Computed values

Q: What does r2SCAN give for Tl3GeF7 (P4/mbm)?
A: The enthalpy of formation is -2.34 eV atom⁻¹.

Q: What does r2SCAN give for SrNiSn₄ (#63)?
A: The enthalpy of formation is -0.30 eV atom⁻¹.

Q: What does r2SCAN0 give for cubic barium zirconium oxide (#221)?
A: The enthalpy of formation is -3.66 eV atom⁻¹.
In experiments on it, the formation enthalpy is -1779.4 kJ/mol.

Task: estimate the r2SCAN result for ErAsSe (Pnma).
Answer: enthalpy of formation -1.63 eV atom⁻¹

Q: What does r2SCAN give for γ-tellurium(IV) oxide?
A: The enthalpy of formation is -1.08 eV atom⁻¹.
Experimentally, TeO2 (P43212) has a formation enthalpy of -322.7 kJ/mol (298.15 K).

Task: estimate the r2SCAN+rVV10 result for Ge2As2Te5 (P-3m1).
Answer: enthalpy of formation -0.01 eV atom⁻¹

Task: estimate the r2SCAN result for Nb11Al4 (P2/m).
Answer: enthalpy of formation -0.25 eV atom⁻¹

Task: estimate the r2SCAN+U result for K3Mn2O8 (R-3m).
Answer: enthalpy of formation -1.55 eV atom⁻¹

Q: What does r2SCAN give for Ta₂AlC MAX phase?
A: The enthalpy of formation is -0.59 eV atom⁻¹.

Task: estimate the r2SCAN result for CdSnN2 (Pmc21).
Answer: enthalpy of formation 0.13 eV atom⁻¹

Task: estimate the r2SCAN result for YbB₂ (ytterbium diboride) (#191).
Answer: enthalpy of formation -0.49 eV atom⁻¹

Q: What does PBE0 give for BaLa₂F₈ (#2) (spin polarisation off)?
A: The enthalpy of formation is -4.29 eV atom⁻¹.

Task: estimate the r2SCAN result for Nb₃Al (triniobium aluminide) (#194).
Answer: enthalpy of formation -0.09 eV atom⁻¹
As measured, Nb3Al (Pm-3n) has a formation enthalpy of -77 kJ/mol, or -0.2 eV/atom (powder, 298 K, Knudsen effusion vapour pressure).

Q: What does r2SCAN give for ZnZrNb₂O₈ (#3)?
A: The enthalpy of formation is -2.89 eV atom⁻¹.

Task: estimate the r2SCAN+rVV10 result for Bi₃InSe₆ (#160).
Answer: enthalpy of formation -0.49 eV atom⁻¹

Task: estimate the r2SCAN result for UPtGa₅ (#123).
Answer: enthalpy of formation -0.54 eV atom⁻¹